As measured, Dy2S3 (Th3P4 type, I-43d) has an optical gap of 3.0 eV (approximate absorption edge, composition near Dy2S3). With hybrid DFT (HSE06), we obtain for dysprosium sesquisulfide (Dy$_{2}$S$_{3}$) (space group R$\bar{3}$c) (remark: 4f levels left out) a computed smallest direct band-gap energy E$_{g}$,dir of 3.67 eV.
With hybrid DFT (HSE06), we obtain for Hg3ZnS4 (space group I-42m) a computed smallest direct band-gap energy E$_{g}$,dir of 0.98 eV.
With hybrid DFT (HSE06), we obtain for calcium perrhenate (CaRe$_{2}$O$_{8}$) (space group P$\bar{3}$) a computed smallest direct band-gap energy E$_{g}$,dir of 5.76 eV.
Calculations on GaPON2 (space group C2/m) with hybrid DFT (HSE06) yield a computed smallest direct band-gap energy E$_{g}$,dir of 3.59 eV, a computed band gap with SOC of 3.41 eV, a volumetric mass density of 5.14 g/cm^3 and a signed distance to the hull of all other phases (positive above) of 172 meV per atom.
Experimentally, Ag2CdSiS4 (Pmn21) has a band gap of 2.56 eV (powder, diffuse reflectance). With hybrid DFT (HSE06), we obtain for Ag$_{2}$CdSiS$_{4}$ (space group I$\bar{4}$2m) a computed smallest direct band-gap energy E$_{g}$,dir of 2.25 eV.
With HSEsol, we obtain for Zn$_{4}$Si$_{10}$O$_{23}$F$_{2}$ (space group C2) a computed smallest direct band-gap energy E$_{g}$,dir of 5.84 eV, a volumetric mass density of 2.88 g/cm^3 and a signed distance to the hull of all other phases (positive above) of 23 meV per atom.
With hybrid DFT (HSE06), we obtain for Na$_{2}$GeS$_{3}$ (space group Aea2) a computed smallest direct band-gap energy E$_{g}$,dir of 3.63 eV.
Calculations on Al$_{2}$CTe (space group I$\bar{4}$2d) with hybrid DFT (HSE06) yield a computed smallest direct band-gap energy E$_{g}$,dir of 1.40 eV.
With hybrid DFT (HSE06), we obtain for K$_{3}$OI (space group Pm$\bar{3}$m) a computed smallest direct band-gap energy E$_{g}$,dir of 2.30 eV.
Calculations on AcPSe$_{3}$ (space group P2$_{1}$/m) with r²SCANh yield a computed smallest direct band-gap energy E$_{g}$,dir of 2.01 eV, a computed band gap with SOC of 1.98 eV, a volumetric mass density of 6.21 g/cm^3 and a signed distance to the hull of all other phases (positive above) of -10 meV per atom.
Calculations on SrLaTiN$_{3}$ (space group C2/c) with HSEsol yield a computed smallest direct band-gap energy E$_{g}$,dir of 2.90 eV, a volumetric mass density of 5.44 g/cm^3 and a signed distance to the hull of all other phases (positive above) of -10 meV per atom.
With hybrid DFT (HSE06), we obtain for Cd3InAsS3 (space group P3m1) a computed smallest direct band-gap energy E$_{g}$,dir of 1.07 eV and a computed band gap with SOC of 0.93 eV.
With DFT (r2SCAN), we obtain for LuCuO$_{2}$ (space group P6$_{3}$/mmc) a computed smallest direct band-gap energy E$_{g}$,dir of 2.89 eV.
Calculations on germanous oxide (GeO) (space group P2$_{1}$2$_{1}$2$_{1}$) with hybrid DFT (HSE06) yield a computed smallest direct band-gap energy E$_{g}$,dir of 1.67 eV.
Calculations on LiCuMgGeTe$_{4}$ (space group I$\bar{4}$) with hybrid DFT (HSE06) yield a computed smallest direct band-gap energy E$_{g}$,dir of 1.65 eV.
With DFT (PBEsol), we obtain for Ba$_{2}$La$_{2}$Ga$_{9}$Al$_{3}$Th$_{2}$N$_{18}$ (space group P1) a computed smallest direct band-gap energy E$_{g}$,dir of 1.98 eV.
With HSEsol, we obtain for YTa$_{2}$O$_{5}$N (space group Pna2$_{1}$) a computed smallest direct band-gap energy E$_{g}$,dir of 4.57 eV, a volumetric mass density of 8.42 g/cm^3 and a signed distance to the hull of all other phases (positive above) of 51 meV per atom.
When Al0.5In0.5P (alloy, F-43m) is measured, the smallest direct gap is 2.61 eV (film, 6e+17 carriers per cm³, p-type cladding layer in laser structure, photoreflectance). With hybrid DFT (HSE06), we obtain for InAlP2 (space group I-42d) a computed smallest direct band-gap energy E$_{g}$,dir of 2.34 eV.
Calculations on Mg$_{4}$ZrN$_{4}$ (space group P$\bar{1}$) with hybrid DFT (HSE06) yield a computed smallest direct band-gap energy E$_{g}$,dir of 2.54 eV and a computed band gap with SOC of 2.41 eV.
Calculations on Ti$_{2}$N$_{2}$BrF (space group P4mm) with r²SCAN+rVV10 yield a computed smallest direct band-gap energy E$_{g}$,dir of 1.03 eV.
With hybrid DFT (HSE06), we obtain for Mg$_{4}$B$_{6}$O$_{12}$Te (space group I$\bar{4}$3m) a computed smallest direct band-gap energy E$_{g}$,dir of 6.42 eV.
With hybrid DFT (HSE06), we obtain for CdAu2SnO4 (space group P2/m) a computed smallest direct band-gap energy E$_{g}$,dir of 1.19 eV.
Calculations on SrSnAs$_{2}$ (space group I$\bar{4}$2d) with HSE06+D3 yield a computed smallest direct band-gap energy E$_{g}$,dir of 0.86 eV, a computed band gap with SOC of 0.85 eV, a volumetric mass density of 5.26 g/cm^3 and a signed distance to the hull of all other phases (positive above) of 125 meV per atom.
With hybrid DFT (HSE06), we obtain for Cu$_{3}$PSe$_{3}$S (space group Cm) a computed smallest direct band-gap energy E$_{g}$,dir of 1.26 eV and a computed band gap with SOC of 1.10 eV.
Measurements on In3Se4 (phase not stated) find an optical gap of 0.55 eV (approximate, self-doped n-type). Calculations on In$_{3}$Se$_{4}$ (space group C2/m) with hybrid DFT (HSE06) yield a computed smallest direct band-gap energy E$_{g}$,dir of 1.23 eV and a computed band gap with SOC of 1.09 eV.
Calculations on Ca2PbTi2Ta2O12 (space group P1) with hybrid DFT (HSE06) yield a computed smallest direct band-gap energy E$_{g}$,dir of 3.59 eV and a computed band gap with SOC of 3.47 eV.
With hybrid DFT (HSE06), we obtain for NaPrSnSe$_{3}$ (space group Imm2) (remark: 4f levels left out) a computed smallest direct band-gap energy E$_{g}$,dir of 1.95 eV and a computed band gap with SOC of 1.64 eV.
Experimentally, TiO2 (Pbcn) has a density of 4.33 g/cm³ (columbite TiO2-II). Experimentally, TiO2 (anatase, I41/amd) has a smallest direct gap of 3.5 eV. With r²SCANh, we obtain for TiO2-II (space group Pbcn) a computed smallest direct band-gap energy E$_{g}$,dir of 3.98 eV, a volumetric mass density of 4.37 g/cm^3 and a signed distance to the hull of all other phases (positive above) of 9 meV per atom.
Experiment gives BiTeI (P-3m1) a band gap of 0.38 eV. Calculations on bismuth tellurium iodide (BiTeI) (space group F$\bar{4}$3m) with r²SCAN+rVV10 yield a computed smallest direct band-gap energy E$_{g}$,dir of 2.05 eV.
Calculations on Na$_{4}$SrBi$_{2}$ (space group R$\bar{3}$m) with HSE06+D3 yield a computed smallest direct band-gap energy E$_{g}$,dir of 0.67 eV, a volumetric mass density of 4.94 g/cm^3 and a signed distance to the hull of all other phases (positive above) of 38 meV per atom.
With DFT (r2SCAN), we obtain for CsAlSi$_{16}$ (space group Fd$\bar{3}$m) a computed smallest direct band-gap energy E$_{g}$,dir of 1.20 eV.
In experiments on GeO2 (rutile, P42/mnm), the band gap is 4.68 eV (10 K, optical absorption). With hybrid DFT (HSE06), we obtain for GeO2 (space group Pa-3) a computed smallest direct band-gap energy E$_{g}$,dir of 3.06 eV.